{"compound": "AlInN4Sc2", "space_group": "P2/m, No. 10", "method": "N12", "bulk modulus B [GPa]": 215}
{"compound": "Cs4IrO4", "space_group": "C2/m, No. 12", "method": "TASK", "net magnetic moment μ [μB per atom]": 0.3}
{"compound": "CuRh2Y2", "space_group": "Immm, No. 71", "method": "HSE06 hybrid DFT", "elastic Debye temperature θD [K]": 265.6}
{"compound": "Pb3SeTe2", "space_group": "Immm, No. 71", "system": "+1% equibiaxial strain in (001)", "method": "HSE06 hybrid DFT", "average volume per atom [Å³ per atom]": 33}
{"compound": "BaSe3Y2", "space_group": "P-3m1, No. 164", "system": "in the BaLa2Se3 lattice", "method": "WC", "density of electronic states g(E) within roughly 0.2 eV on either side of the Fermi level [states/eV per atom]": 0.484}
{"compound": "D03 AlCu3", "system": "+1% equibiaxial strain in (111)", "method": "HSE06 hybrid DFT", "calculated electronic band gap [eV]": 0.0}
{"compound": "Ni3Ta4", "space_group": "P6/mmm, No. 191", "method": "vdW-DF3-opt1", "density of electronic states g(E) within roughly 0.2 eV on either side of the Fermi level [states/eV per atom]": 0.904}
{"compound": "Ba4O5Pb", "space_group": "I4, No. 79", "system": "+3% equibiaxial strain in (001)", "method": "DFT (PBEsol)", "calculated electronic band gap [eV]": 2.4}
{"compound": "Ni2CoIn3", "space_group": "Cmmm", "method": "HSE06 hybrid DFT", "density of electronic states g(E) within roughly 0.2 eV on either side of the Fermi level [states/eV per atom]": 0.370}
{"compound": "Pd5Sn", "space_group": "C2/m, No. 12", "system": "-1.5% equibiaxial strain in (010)", "method": "HSE06 hybrid DFT", "calculated electronic band gap [eV]": 0.0}
{"compound": "BeTe", "space_group": "F-43m", "system": "+1.5% uniaxial strain along [001]", "method": "GFN1-xTB (tight binding)", "average volume per atom [Å³ per atom]": 22}
{"compound": "Ga2N4ZnZr", "space_group": "I-4, No. 82", "method": "RPA@r2SCAN", "heat of formation [eV/atom]": -0.7}
{"compound": "AlCaSr2", "space_group": "P4mm, No. 99", "method": "HSE06 hybrid DFT", "bulk modulus B [GPa]": 19}
{"compound": "Ca2FSb", "space_group": "Pmmn, No. 59", "method": "DFT (PBEsol)", "bulk modulus B [GPa]": 47}
{"compound": "Al2BaSe4", "space_group": "I422, No. 97", "method": "r2SCAN meta-GGA", "CBM effective mass [m₀]": 0.49}
{"compound": "MoTi3C2Si2", "space_group": "Pmm2", "method": "r2SCAN meta-GGA", "D_calc [g/cm3]": 4.912, "mean nearest-neighbor separation [Å]": 2.256, "unit-cell parameter a [Å]": 2.982, "cell length b [Å]": 5.607, "lattice parameter c [Å]": 6.465, "average distance from the Mo site to its 2 nearest neighbors [Å]": 2.164}
{"compound": "BaScSn", "space_group": "P4/nmm, No. 129", "method": "DFT (PBEsol)", "density of electronic states g(E) within roughly 0.2 eV on either side of the Fermi level [states/eV per atom]": 1.256, "GH [GPa]": 15.56, "polycrystalline Young's modulus (Hill) [GPa]": 40.75, "elastic stiffness c11 [GPa]": 67.26, "elastic stiffness c12 [GPa]": 12.60, "elastic stiffness c13 [GPa]": 29.35}
{"compound": "Zr2Si", "space_group": "I4/mcm", "system": "on the lattice of Zr2Ge", "method": "HISS", "density of electronic states g(E) within roughly 0.2 eV on either side of the Fermi level [states/eV per atom]": 0.370}
{"compound": "CuO", "space_group": "P3m1, No. 156", "method": "r2SCAN+D3(BJ)", "remark": "doubtful: a missing or small moment may come from starting with too little spin, or none", "average volume per atom [Å³ per atom]": 11, "lab value": "CuO (C2/c): volume = 10.13 Å³/atom (diffraction)"}
{"compound": "InMg2NaS4", "space_group": "I-42m, No. 121", "method": "DFT (PBEsol)", "orientationally averaged electronic relative permittivity εr,∞": 4.385, "zero-frequency electronic refractive index (directional average)": 2.094, "Δn (ne − no)": 0.055}
{"compound": "V3Mo2Rh", "space_group": "P4/mmm", "method": "DFT-LDA", "calculated electronic band gap [eV]": 0.0}
{"compound": "Cd2S3Se2Zn3", "space_group": "Imm2, No. 44", "system": "+3% equibiaxial strain in (010)", "method": "DFT-LDA", "average volume per atom [Å³ per atom]": 23}
{"compound": "Hf2InS", "space_group": "R3m, No. 160", "method": "SOGGA11", "heat of formation [eV/atom]": -0.9}
{"compound": "BaSrCa2Ni4Si4", "space_group": "I4mm", "method": "PET-OMat-S (machine-learned potential)", "heat of formation [eV/atom]": -0.5}